Computed values

Compound; Symmetry; System; Method; Remark; Result; experimental value
ReSi6Ti2; C222, No. 21; spin-orbit: if heavy; Ziman's formula (on r²SCAN's electron-phonon coupling, with PBEsol's spin-orbit correction); -; rise of the phonon-limited resistivity with temperature at 300 K in r2SCAN, with any correction for spin-orbit coupling 0.416 % per K; -
Li3Pt4Ge; I4/mmm; -; DFT-r2SCAN; -; volume 12.9 Å³ per atom; -
PON; I-43m; -; DFT-r2SCAN; -; "mean linear thermal expansion at 300 K in the full quasi-harmonic approximation by r2SCAN 2.6 10⁻⁶/K; share of the positive part of the expansion at 300 K that modes with a negative Grüneisen parameter cancel, by r2SCAN 45 %"; -
Ba3KO16SbSn5; P2_1/m, No. 11; temperature: 300; Boltzmann equation in PET-MAD, on a structure that the potential relaxed and DFT didn't; -; "mean lattice thermal conductivity at 300 K by the Boltzmann equation in a learned potential 3.56 W/(m K); mean lattice thermal conductivity with one isotope of each element at 300 K by the Boltzmann equation in a learned potential 3.60 W/(m K); mean width of the phonons, as a share of their frequency, at 300 K by the Boltzmann equation in a learned potential 1.91 %; share of the heat-carrying phonons' scattering that is by four-phonon collisions at 300 K by the Boltzmann equation in a learned potential 4.0 %; free path beyond which half of the heat is carried at 300 K by the Boltzmann equation in a learned potential 36.0 nm"; -
Mo2O6W; P4_2/mnm, No. 136; double counting: following, bands: r2scan, kelvin: 600, wavelength: 633; r²SCAN+DMFT at 600 K with no U on the anions; -; "reflectance at 633 nm by DMFT 29 %; absorption coefficient at 633 nm by DMFT 28.4 per μm; photon energy at which an insulator's absorption reaches 5 per μm by DMFT 0.5 eV; solar absorptance of a 200 nm film by DMFT 95 %"; -
t-O2Zr; -; carriers: holes; HSE06 with spin-orbit coupling where it matters, averaged at 300 K, over all directions; -; mean hole mass in HSE06 1.76 mₑ; -
F6NNbO; P4_2cm, No. 101; -; r²SCAN+rVV10; -; volume 14.5 Å³ per atom; -
(20-25)-oriented Ca2Rh3Sb surface; R-3m, No. 166; -; DFT-r2SCAN; -; work function 3.31 eV; -
B6C6Na5; P-31m, No. 162; spin-orbit: if heavy; r²SCAN with the coupling to phonons; -; Sommerfeld coefficient γ in r2SCAN, with any correction for spin-orbit coupling 14.97 mJ/(mol K²); -
AuLaO2; R-3m, No. 166; -; DFT-r2SCAN; -; "density 7.88 g/cm³; energy above competing phases 62 meV/atom; cohesive energy 5.63 eV/atom"; -
Al14SiTa2Zn3; R-3m, No. 166; -; DFT-r2SCAN; -; "ratio of the second-greatest to the greatest of the three principal plasma energies 1; share of sunlight that a flat surface absorbs 22 %; transmittance of daylight through a film 10 nm thick 10 %; plasmonic quality −ε1/ε2 at 633 nm 0.76; reflectance at 633 nm 77 %; contrast of the reflectance between polarisations at 633 nm 3 points"; -
(1-10)-oriented AgF5Mg surface; P-1, No. 2; -; DFT-r2SCAN; -; ionization potential 9.08 eV; -
2H-CuO2Y; P6_3/mmc, No. 194; temperature: 300; r²SCAN+U; -; "lattice thermal conductivity in its best direction at 300 K by the Boltzmann equation in r2SCAN+U 30.07 W/(m K); mean lattice thermal conductivity with one isotope of each element at 300 K by the Boltzmann equation in r2SCAN+U 24.31 W/(m K); share of the heat-carrying phonons' scattering that is by four-phonon collisions at 300 K by the Boltzmann equation in r2SCAN+U 11.8 %; free path beyond which half of the heat is carried at 300 K by the Boltzmann equation in r2SCAN+U 193.7 nm; lattice thermal conductivity along a at 300 K by the Boltzmann equation in r2SCAN+U 20.75 W/(m K); lattice thermal conductivity along b at 300 K by the Boltzmann equation in r2SCAN+U 20.75 W/(m K)"; -
delafossite CuO2Rh; R-3m, No. 166; temperature: 600, bands: hse06, carriers: holes, doping: 19; phonons at Γ and the response to a field (r²SCAN+U); -; "static permittivity, as AMSET was given it 10.3; polar phonon's effective energy 79 meV"; -
Br6HfHg3Te2; P-3m1, No. 164; -; r²SCAN+rVV10; -; formation energy -0.91 eV per atom; -
tetragonal BaMoO4; -; -; DD-r²SCANH with spin-orbit coupling; -; calculated band gap 7.05 eV; optical gap = 4.47 eV (scheelite, powder, ball-milled 30 min at 850 rpm, crystallite size 27 nm, UV-Vis absorption)
CoSbTe; Pmn2_1, No. 31; -; DFT-r2SCAN; -; "shear modulus 72 GPa; Young's modulus 174 GPa"; -
GaInP2; Pmn2_1, No. 31; -; r²SCAN+rVV10; -; "density 4.52 g/cm³; cohesive energy 3.61 eV/atom"; -
HfN8Zr7; Fm-3m, No. 225; -; DFT-r2SCAN; -; formation energy -1.94 eV per atom; -
(010)-oriented BiSn2Te3 surface; Cmcm, No. 63; -; r²SCAN+rVV10; -; work function 4.12 eV; -
K3Ba4AgZr4Nb4O24; P-43m; -; DFT-r2SCAN; -; net magnetic moment 0.00 μB per atom; -
Ni2Cr2Ge2O9; P-3c1; (0001) surface; DFT-r2SCAN; may be polar; surface energy 1.38 J/m²; -
(110)-oriented Ir surface; -; -; DFT-r2SCAN; -; work function 5.16 eV; work function = 5.42 eV (single crystal, (110) face, recommended value from a review of measurements)
ZrW2N4; P-31m; (11-23) surface; DFT-r2SCAN; -; work function 3.92 eV; -